Sb$_{2}$Te$_{3}$, two-dimensional (2D) nanosheet, +4% in-plane uniaxial strain perpendicular to the shortest lattice vector
functional: PET-OMAD-S (machine-learned potential)
ΔE vs. the undeformed cell: 2.487 meV/atom
uniaxial membrane stress (negative in compression): 0.432 N/m

In5ScN6 in P31m, on the lattice of In5AlN6
functional: r²SCAN
Debye temperature derived from elastic moduli: 372.8 K

orthorhombic Ni$_{3}$Ru$_{3}$Fe$_{2}$ in Pmmm, no. 47, -2.4% uniaxial strain parallel to [010]
functional: PBEsol
a-axis lattice constant: 3.607 Å
lattice parameter b: 3.528 Å
lattice parameter c: 7.338 Å
crystal density: 10.51 g/cc
avg. NN distance r$_{NN}$: 2.523 Å
shortest bond length from Ni to its first coordination sphere: 2.523 Å

trigonal MoSiC$_{2}$ in P3m1, no. 156
functional: PBE
remark: doubtful
near-Fermi-level density of states (DOS, window half-width ≈ 0.2 eV): 0.280 states/eV per atom

Pb$_{2}$Si$_{2}$S$_{4}$TeSe$_{3}$, two-dimensional (2D) nanosheet
functional: PBEsol
remark: doubtful
IP: 4.92 eV

GeSi4 in R3m
functional: HSE06
calculated E$_{gap}$: 1.07 eV
observed: Si0.8Ge0.2 (alloy, amorphous): optical gap = 1.62 eV (film, hydrogenated (a-Si1-xGex:H), glow discharge)

rhombohedral MoWS$_{4}$ in R3m, no. 160, +1% uniaxial strain parallel to [11$\bar{2}$0]
functional: PBE+D3(BJ)
remark: doubtful
effective mass of electrons: 0.62 m₀

monoclinic Al$_{2}$InSc$_{3}$N$_{6}$ in Cm, no. 8
functional: r2SCAN+D3(BJ)
remark: doubtful
m$_{h}$* (harmonic average over directions): 0.690 m₀

cubic TaZrF$_{6}$ in Fm$\bar{3}$m, no. 225
functional: LDA
lowest zone-centre optic mode frequency (negative when imaginary): 79.11 cm^-1

tetragonal GeSi$_{5}$N$_{8}$ in I$\bar{4}$, no. 82, -2% uniaxial strain parallel to [110]
functional: GFN1-xTB (tight binding)
volume: 10.6 Å^3/atom

rhombohedral CuPtOSe in R3m, no. 160
functional: PBEsol
near-Fermi-level density of states (DOS, window half-width ≈ 0.2 eV): 0.637 states/eV per atom

cubic Si$_{3}$As$_{4}$ in P$\bar{4}$3m, no. 215
functional: LDA
compression modulus: 64 GPa

CdZn9 in Amm2, at 5 GPa
functional: PBEsol
near-Fermi-level density of states (DOS, window half-width ≈ 0.2 eV): 0.197 states/eV per atom

monoclinic Zn$_{2}$CdMg$_{3}$S$_{6}$ in Pm, no. 6
functional: vdW-DF-cx
volume: 22.5 Å^3/atom

cubic MnCsBO$_{3}$ in P2$_{1}$3, no. 198
functional: PBE+U
largest on-site spin moment: 4.620 μ_B

orthorhombic Ta$_{2}$Ti$_{2}$Si$_{3}$Ge in Pmm2, no. 25
functional: PBE
near-Fermi-level density of states (DOS, window half-width ≈ 0.2 eV): 0.453 states/eV per atom

tetragonal RhNb in P4/mmm, no. 123
functional: rSCAN
volume: 15.6 Å^3/atom
observed: volume = 15.38 Å³/atom (diffraction)

CuInPI in I212121, +1.5% shear strain between [010] and [001]
functional: revPBE
calculated E$_{gap}$: 0.36 eV

Ga8P3As5 in Amm2
functional: GFN1-xTB (tight binding)
volume: 23.4 Å^3/atom

MnCdTe2 in R3m
functional: PET-OMat-S (machine-learned potential)
remark: not the ground state
volume: 34.1 Å^3/atom

orthorhombic Cu$_{2}$InNaO$_{4}$ in Amm2, no. 38
functional: MACE-MPA-0 (machine-learned potential)
volume: 12.1 Å^3/atom

monoclinic ZrS$_{2}$ in P2$_{1}$/c, no. 14, -0.75% uniaxial strain parallel to [001]
functional: HSE06@PBE
calculated E$_{gap}$: 1.57 eV
observed: unstrained ZrS2 (P-3m1): band gap = 1.7 eV

rhombohedral GeS in R3m, no. 160
functional: PBEsol
remark: doubtful: it includes the strain energy of another functional's geometry
E − E$_{rocksalt}$: 0.08 meV/atom

cubic Fe$_{6}$W$_{6}$C in Fd$\bar{3}$m, no. 227
functional: PBE
formation enthalpy: -0.06 eV/atom

trigonal AlNO$_{4}$ in P3$_{1}$21, no. 152
functional: PBEsol
remark: doubtful: it includes the strain energy of another functional's geometry
formation enthalpy: -1.04 eV/atom

orthorhombic SiSe$_{2}$, (100) in-plane biaxial strain of +3%, no out-of-plane cell relaxation
functional: r2SCAN+D3(BJ)
remark: without LO-TO splitting
highest-frequency Γ mode without LO–TO splitting: 497 cm^-1
observed: unstrained SiSe2 (bulk chain structure of edge-sharing tetrahedra, Ibam): highest zone-centre phonon = 515 cm⁻¹ (Raman)

trigonal Ca$_{2}$SrF$_{6}$ in P$\bar{3}$m1, no. 164, (0001) in-plane biaxial strain of -3.6%, no out-of-plane cell relaxation
functional: PBEsol
ΔE vs. the undeformed cell: 23.09 meV/atom
mean in-plane normal stress in the tension-positive convention: -7.933 GPa

cubic ZrO$_{2}$ in Fm$\bar{3}$m, no. 225
functional: PBEsol
remark: without LO-TO splitting
highest-frequency Γ mode without LO–TO splitting: 566 cm^-1
observed: ZrO2 (monoclinic, P21/c): highest zone-centre phonon = 757 cm⁻¹ (highest Raman-active mode, Raman spectroscopy)

trigonal AlCuIr in P3m1, no. 156
functional: r²SCAN
total DOS at the Fermi energy: 0.378 states/eV per atom
average Fermi velocity: 6.083 10⁵ m/s

rhombohedral Ti$_{2}$BiLiO$_{6}$ in R3, no. 146
functional: PBEsol
calculated lowest direct band-gap energy E$_{dir}$: 2.807 eV

orthorhombic AlIn in Cmmm, no. 65
functional: PBEsol
crystal density: 5.465 g/cc
avg. NN distance r$_{NN}$: 3.045 Å
a-axis lattice constant: 3.045 Å
lattice parameter b: 5.315 Å
lattice parameter c: 5.323 Å
mean bond length between the In site and its 10 nearest neighbours: 3.061 Å

rhombohedral GaAl$_{3}$O$_{6}$ in R$\bar{3}$, no. 148, (0001) biaxial strain, ε = +1%
functional: HSE06@PBE
calculated lowest direct band-gap energy E$_{dir}$: 6.456 eV
observed: GaAl3O6 (alloy, R-3c): band gap = 7.88 eV (film, XPS energy-loss onset)